Simulation summary

Calculations on the (110) MnZn surface (space group #221) (4.2 Å thick) with DFT-PBE (remark: not the ground state) yield a workfunction of 4.45 eV.
In experiments on MoO3 (orthorhombic alpha-MoO3, Pnma), the smallest direct gap is 3.2 eV (nanostructure, diffuse reflectance spectroscopy). With vdW-DF-C09, we obtain for α-MoO3 (space group #62) a theoretical minimum direct energy gap of 2.420 eV.
Calculations on InGa2As3 (space group #44) with rSCAN yield a theoretical minimum direct energy gap of 0.729 eV.
With DFT-PBE, we obtain for a neutral Zr monovacancy in ZrAs2 (space group #62) (24-atom host supercell) a near-Fermi-level density of states (DOS, window half-width ≈ 0.4 eV) of 0.334 states/eV per atom.
With r2SCAN+rVV10, we obtain for a sheet of InGaSeTe (space group R3m) (2 layers) a theoretical minimum direct energy gap of 0.618 eV.
Calculations on the (110) Pt2AgZn surface (space group #123) (8.1 Å thick) with DFT (LDA) yield a workfunction of 5.24 eV.
With DFT-r2SCAN, we obtain for a neutral Zr monovacancy in Ruddlesden–Popper Ba3Zr2O7 (24-site supercell, all Δμ = 0 relative to the elemental phases) a formation energy of 16.89 eV.
With DFT-PBE, we obtain for the (010) Ta3Nb surface (space group #65) (7.1 Å thick) a near-Fermi-level density of states (DOS, window half-width ≈ 0.2 eV) of 1.347 states/eV per atom.
With DFT-PBEsol, we obtain for Se substituting for Sb (site 3 of 4) in Al3AsSb2 (space group P3m1) (1 in 12) an a of 4.223 Å, a length of lattice vector c of 20.89 Å, an average distance from the dopant site to its 4 nearest neighbors of 2.564 Å and an atomic volume change ΔΩ/Ω_0 of -0.872 %.
When CuO (tenorite, C2/c) is measured, the work function is 5.3 eV. Calculations on the (101) surface of CuO (space group P42/mmc) (5.1 Å film) with PBEsol+D3(BJ) yield a workfunction of 5.26 eV.
With DFT-PBE, we obtain for the (110) LuTiN2 surface (space group #123) (6.7 Å thick) a workfunction of 2.25 eV.
With DFT-r2SCAN, we obtain for Ta2VMoO6 (space group #146) a magnetic moment per atom of 0.30 μB per atom.
With DFT-PBEsol, we obtain for a neutral La-on-Li antisite in LiLaIn6 (space group P4/mmm) (32-atom cell) a near-Fermi-level density of states (DOS, window half-width ≈ 0.4 eV) of 0.487 states/eV per atom.
With GFN1-xTB (tight binding), we obtain for a Ga-on-Si substitution in SiGe (space group #164) (site fraction 1/18) a theoretical energy separation between the highest filled and lowest empty states of 0.000 eV.
Calculations on Al4AsP3 (space group #215) with DFT-PBEsol yield an average volume per atom of 21.0 Å^3/atom.
When TiC (NaCl type, Fm-3m) is measured, the formation enthalpy is -185 kJ/mol, or -0.959 eV/atom (298 K). With DFT-PBE, we obtain for zinc-blende TiC (space group #216) a ΔE_f of -0.21 eV/atom.
With DFT-PBE, we obtain for Pb2HfSnO6 (space group #38) an a of 4.162 Å, a unit-cell edge length b of 8.277 Å and a length of lattice vector c of 8.346 Å.
With DFT-PBEsol, we obtain for the (110) RuRhGa2 surface (space group #225) (4.2 Å thick) a surface energy σ of 2.06 J m-2.
Calculations on ε-FeSi-type NiSi with DFT-PBEsol yield a near-Fermi-level density of states (DOS, window half-width ≈ 0.4 eV) of 0.352 states/eV per atom.
With r2SCAN+D3(BJ), we obtain for As substituting for S (site 2 of 4) in Al2SeS (space group P3m1) (1 in 12) a highest spin magnetic moment among all atomic sites of 0.247 Bohr magnetons.
With DFT-PBE, we obtain for a neutral Mo-on-Al antisite defect (site 5 of 5) in WMoAl10 (space group #149) (36-atom host supercell) a near-Fermi-level density of states (DOS, window half-width ≈ 0.4 eV) of 0.275 states/eV per atom.
With DFT-r2SCAN, we obtain for the (001) Si surface (H-capped slab of thickness 8.2 Å) a VBM depth below vacuum of 5.31 eV.
With DFT-r2SCAN, we obtain for the (010) surface of LuTaO4 (space group Pc) (15.1 Å film) a theoretical E_gap of 4.17 eV.
Calculations on a Ta-on-Hf substitution (site 1 of 2) in Hf2GeSiO8 (space group #82) (site fraction 1/4) with DFT-PBE yield an a of 4.842 Å, a length of lattice vector c of 10.50 Å, an average distance from the dopant site to its 8 nearest neighbors of 2.187 Å and an atomic volume change ΔΩ/Ω_0 of -0.812 %.
Calculations on a Zr-on-Sc substitution (site 1 of 2) in GaSc3O6 (space group #148) (site fraction 1/12) with DFT-r2SCAN (remark: doubtful) yield a total spin moment per cell of 0.059 Bohr magnetons and a highest spin magnetic moment among all atomic sites of 0.007 Bohr magnetons.
With DFT-PBEsol, we obtain for a Fe-on-Pt substitution (site 3 of 3) in Pt4SSe7 (space group #6) (site fraction 1/8) a near-Fermi-level density of states (DOS, window half-width ≈ 0.4 eV) of 0.365 states/eV per atom.
With DFT-PBEsol, we obtain for Fe2PtPd (space group #47) a ΔE_f of -0.14 eV/atom.
With DFT-r2SCAN, we obtain for a (001)-oriented slab of GaN (about 8 Å thick, with titanium in place of the outermost gallium) a workfunction of 2.15 eV.
With DFT-PBE, we obtain for TiNb3C2N2 (space group #156) a near-Fermi-level density of states (DOS, window half-width ≈ 0.4 eV) of 0.528 states/eV per atom.
Calculations on CaHfSi2 (space group Amm2) with MACE-MPA-0 (machine-learned potential) yield a compression modulus of 95 GPa.
With DFT-PBEsol, we obtain for an I-on-Te substitution (3-fold site) in Ni5Te8 (space group #164) (doped with 12.5% iodine) a near-Fermi-level density of states (DOS, window half-width ≈ 0.4 eV) of 0.629 states/eV per atom.
With DFT-r2SCAN, we obtain for Sb substituting for Ge (next to 4 Ge) in SnGe3 (space group P3m1) (1 in 27) an a of 4.189 Å, a length of lattice vector c of 6.906 Å, an average distance from the dopant site to its 4 nearest neighbors of 2.698 Å and an atomic volume change ΔΩ/Ω_0 of 1.641 %.